Q: What does r²SCAN+rVV10 give for triclinic PbCs2O2 (P-1)?
A: The bulk over shear modulus is 2.26, the longitudinal sound speed is 2.41 km/s, the transverse sound speed is 1.27 km/s, the mean sound speed is 1.42 km/s, the Debye temperature is 140 K and the minimum lattice thermal conductivity is 0.30 W/(m K).

Q: What does DFT-r2SCAN give for monoclinic HgCa2O2Cl2 (C2/m)?
A: The bulk over shear modulus is 2.48, the longitudinal sound speed is 4.14 km/s, the transverse sound speed is 2.12 km/s, the mean sound speed is 2.38 km/s, the Debye temperature is 257 K and the minimum lattice thermal conductivity is 0.62 W/(m K).

Task: estimate the r²SCAN+rVV10 result for claudetite I (arsenic trioxide).
Answer: bulk over shear modulus 1.44, longitudinal sound speed 3.17 km/s, transverse sound speed 1.90 km/s, mean sound speed 2.10 km/s, Debye temperature 252 K and minimum lattice thermal conductivity 0.63 W/(m K)
Experiment gives As2O3 (phase not stated) a Debye temperature of 140 K (measured at about half the Debye temperature).

Task: estimate the DFT-r2SCAN result for tetragonal Sn2Pd9Fe (P4/mmm) (remark: metallic, and in good metals electrons carry most of the heat).
Answer: bulk over shear modulus 3.06, longitudinal sound speed 4.70 km/s, transverse sound speed 2.24 km/s, mean sound speed 2.52 km/s, Debye temperature 301 K and minimum lattice thermal conductivity 0.82 W/(m K)

Task: estimate the DFT-r2SCAN result for orthorhombic OsEr3 (Pnma) (remark: metallic, and in good metals electrons carry most of the heat).
Answer: bulk over shear modulus 2.15, longitudinal sound speed 3.24 km/s, transverse sound speed 1.74 km/s, mean sound speed 1.94 km/s, Debye temperature 196 K and minimum lattice thermal conductivity 0.43 W/(m K)

Task: estimate the r²SCAN+rVV10 result for triclinic C17H9Cl2NO3Pb (P-1).
Answer: bulk over shear modulus 2.86, longitudinal sound speed 2.91 km/s, transverse sound speed 1.42 km/s, mean sound speed 1.60 km/s, Debye temperature 212 K and minimum lattice thermal conductivity 0.64 W/(m K)

Q: What does r²SCAN+U give for triclinic W3V5O20 (P1)?
A: The bulk over shear modulus is 2.31, the longitudinal sound speed is 6.02 km/s, the transverse sound speed is 3.15 km/s, the mean sound speed is 3.53 km/s, the Debye temperature is 450 K and the minimum lattice thermal conductivity is 1.3 W/(m K).

Task: estimate the r²SCAN+rVV10 result for rhombohedral WTe2 (tungsten ditelluride) (R3m).
Answer: bulk over shear modulus 1.37, longitudinal sound speed 2.88 km/s, transverse sound speed 1.75 km/s, mean sound speed 1.93 km/s, Debye temperature 195 K and minimum lattice thermal conductivity 0.41 W/(m K)
Experimentally, WTe2 (Pmn21) has a Debye temperature of 134 K (from the heat capacity).

Q: What does DFT-r2SCAN give for rhombohedral FeCoN2 (R3m)?
A: The bulk over shear modulus is 2.71, the longitudinal sound speed is 5.90 km/s, the transverse sound speed is 2.93 km/s, the mean sound speed is 3.29 km/s, the Debye temperature is 451 K and the minimum lattice thermal conductivity is 1.4 W/(m K).

Task: estimate the DFT-r2SCAN result for cubic SnS2 (tin disulfide) (Fd-3m).
Answer: bulk over shear modulus 1.49, longitudinal sound speed 4.45 km/s, transverse sound speed 2.65 km/s, mean sound speed 2.93 km/s, Debye temperature 304 K and minimum lattice thermal conductivity 0.66 W/(m K)

Task: estimate the r²SCAN+rVV10 result for CuAsTe3 (Cmc21).
Answer: bulk over shear modulus 3.89, longitudinal sound speed 3.33 km/s, transverse sound speed 1.46 km/s, mean sound speed 1.65 km/s, Debye temperature 162 K and minimum lattice thermal conductivity 0.38 W/(m K)

Q: What does DFT-r2SCAN give for B4 magnesium oxide?
A: The bulk over shear modulus is 2.53, the longitudinal sound speed is 8.06 km/s, the transverse sound speed is 4.10 km/s, the mean sound speed is 4.60 km/s, the Debye temperature is 601 K and the minimum lattice thermal conductivity is 1.7 W/(m K).
In the lab, MgO (Fm-3m) shows a Debye temperature of 936 K (298 K, from elastic constants). In the lab, MgO (periclase, Fm-3m) shows a longitudinal speed of sound of 9.68 km/s. In the lab, MgO (rock salt, Fm-3m) shows a transverse speed of sound of 6.051 km/s (298 K, Hill average from single-crystal constants, ultrasonic pulse).

Task: estimate the DFT-r2SCAN result for rhombohedral Al8ScY3 (R3m) (remark: metallic, and in good metals electrons carry most of the heat).
Answer: bulk over shear modulus 1.25, longitudinal sound speed 6.97 km/s, transverse sound speed 4.33 km/s, mean sound speed 4.77 km/s, Debye temperature 527 K and minimum lattice thermal conductivity 1.2 W/(m K)

Task: estimate the r²SCAN+rVV10 result for hexagonal AlY6Sb2 (P-62m) (remark: metallic, and in good metals electrons carry most of the heat).
Answer: bulk over shear modulus 1.75, longitudinal sound speed 4.60 km/s, transverse sound speed 2.62 km/s, mean sound speed 2.92 km/s, Debye temperature 285 K and minimum lattice thermal conductivity 0.59 W/(m K)

Task: estimate the r²SCAN+U result for clinopyroxene FeCaGe2O6.
Answer: bulk over shear modulus 2.59, longitudinal sound speed 5.98 km/s, transverse sound speed 3.02 km/s, mean sound speed 3.38 km/s, Debye temperature 438 K and minimum lattice thermal conductivity 1.3 W/(m K)

Task: estimate the r²SCAN+rVV10 result for LiSn(NH2)3 (P21/c).
Answer: bulk over shear modulus 2.16, longitudinal sound speed 2.95 km/s, transverse sound speed 1.58 km/s, mean sound speed 1.76 km/s, Debye temperature 240 K and minimum lattice thermal conductivity 0.71 W/(m K)

Task: estimate the r²SCAN+rVV10 result for orthorhombic GaSrAs (Pnma) (remark: metallic, and in good metals electrons carry most of the heat).
Answer: bulk over shear modulus 1.60, longitudinal sound speed 4.15 km/s, transverse sound speed 2.42 km/s, mean sound speed 2.68 km/s, Debye temperature 271 K and minimum lattice thermal conductivity 0.58 W/(m K)

Q: What does DFT-r2SCAN give for cubic ZrSr2GeO6 (Fm-3m)?
A: The bulk over shear modulus is 1.69, the longitudinal sound speed is 7.52 km/s, the transverse sound speed is 4.33 km/s, the mean sound speed is 4.80 km/s, the Debye temperature is 617 K and the minimum lattice thermal conductivity is 1.7 W/(m K).

Q: What does r²SCAN+U+rVV10 give for C5H18N2O21Se6V3 (P1)?
A: The bulk over shear modulus is 2.08, the longitudinal sound speed is 4.17 km/s, the transverse sound speed is 2.26 km/s, the mean sound speed is 2.52 km/s, the Debye temperature is 341 K and the minimum lattice thermal conductivity is 1.0 W/(m K).

Task: estimate the DFT-r2SCAN result for monoclinic RhY4Se2S (P2/m) (remark: metallic, and in good metals electrons carry most of the heat).
Answer: bulk over shear modulus 1.89, longitudinal sound speed 4.73 km/s, transverse sound speed 2.64 km/s, mean sound speed 2.93 km/s, Debye temperature 305 K and minimum lattice thermal conductivity 0.68 W/(m K)

Q: What does r²SCAN+rVV10 give for orthorhombic AuRb2H (Cmcm)?
A: The bulk over shear modulus is 1.88, the longitudinal sound speed is 2.32 km/s, the transverse sound speed is 1.29 km/s, the mean sound speed is 1.44 km/s, the Debye temperature is 135 K and the minimum lattice thermal conductivity is 0.27 W/(m K).

Q: What does DFT-r2SCAN give for orthorhombic Al8Cu3La3 (Immm) (remark: metallic, and in good metals electrons carry most of the heat)?
A: The bulk over shear modulus is 1.68, the longitudinal sound speed is 5.30 km/s, the transverse sound speed is 3.06 km/s, the mean sound speed is 3.39 km/s, the Debye temperature is 373 K and the minimum lattice thermal conductivity is 0.86 W/(m K).

Task: estimate the r²SCAN+rVV10 result for Y4SnTe3 (Cmmm) (remark: metallic, and in good metals electrons carry most of the heat).
Answer: bulk over shear modulus 1.74, longitudinal sound speed 4.30 km/s, transverse sound speed 2.45 km/s, mean sound speed 2.72 km/s, Debye temperature 263 K and minimum lattice thermal conductivity 0.54 W/(m K)

Task: estimate the r²SCAN+rVV10 result for orthorhombic IrLa3S2 (Immm) (remark: metallic, and in good metals electrons carry most of the heat).
Answer: bulk over shear modulus 2.34, longitudinal sound speed 4.15 km/s, transverse sound speed 2.17 km/s, mean sound speed 2.42 km/s, Debye temperature 243 K and minimum lattice thermal conductivity 0.54 W/(m K)

Task: estimate the DFT-r2SCAN result for tetragonal ZnIr3Sr2Si4 (P-4m2) (remark: metallic, and in good metals electrons carry most of the heat).
Answer: bulk over shear modulus 3.14, longitudinal sound speed 4.63 km/s, transverse sound speed 2.19 km/s, mean sound speed 2.46 km/s, Debye temperature 281 K and minimum lattice thermal conductivity 0.73 W/(m K)

Task: estimate the r²SCAN+rVV10 result for trigonal Ca2BaS3 (P-3m1).
Answer: bulk over shear modulus 1.58, longitudinal sound speed 5.55 km/s, transverse sound speed 3.25 km/s, mean sound speed 3.60 km/s, Debye temperature 363 K and minimum lattice thermal conductivity 0.77 W/(m K)

Task: estimate the DFT-r2SCAN result for tetragonal Sn2ZnBeAs4 (I-4).
Answer: bulk over shear modulus 1.60, longitudinal sound speed 4.72 km/s, transverse sound speed 2.76 km/s, mean sound speed 3.06 km/s, Debye temperature 317 K and minimum lattice thermal conductivity 0.69 W/(m K)

Task: estimate the DFT-r2SCAN result for orthorhombic Al10Si2O19 (Cmc2_1).
Answer: bulk over shear modulus 1.96, longitudinal sound speed 9.46 km/s, transverse sound speed 5.21 km/s, mean sound speed 5.81 km/s, Debye temperature 783 K and minimum lattice thermal conductivity 2.3 W/(m K)

Q: What does DFT-r2SCAN give for tetragonal Ag4Sb (I4/m) (remark: metallic, and in good metals electrons carry most of the heat)?
A: The bulk over shear modulus is 4.80, the longitudinal sound speed is 3.40 km/s, the transverse sound speed is 1.37 km/s, the mean sound speed is 1.55 km/s, the Debye temperature is 173 K and the minimum lattice thermal conductivity is 0.48 W/(m K).

Task: estimate the DFT-r2SCAN result for monoclinic ZnPt3Fe (C2/c) (remark: metallic, and in good metals electrons carry most of the heat).
Answer: bulk over shear modulus 3.30, longitudinal sound speed 4.28 km/s, transverse sound speed 1.99 km/s, mean sound speed 2.24 km/s, Debye temperature 274 K and minimum lattice thermal conductivity 0.77 W/(m K)

Task: estimate the DFT-r2SCAN result for cubic Ti3ScSr4O12 (Im-3m) (remark: metallic, and in good metals electrons carry most of the heat).
Answer: bulk over shear modulus 1.63, longitudinal sound speed 8.00 km/s, transverse sound speed 4.64 km/s, mean sound speed 5.15 km/s, Debye temperature 663 K and minimum lattice thermal conductivity 1.8 W/(m K)

Q: What does DFT-r2SCAN give for UIrGa (P-62m) (remark: metallic, and in good metals electrons carry most of the heat)?
A: The bulk over shear modulus is 2.63, the longitudinal sound speed is 3.92 km/s, the transverse sound speed is 1.97 km/s, the mean sound speed is 2.21 km/s, the Debye temperature is 247 K and the minimum lattice thermal conductivity is 0.62 W/(m K).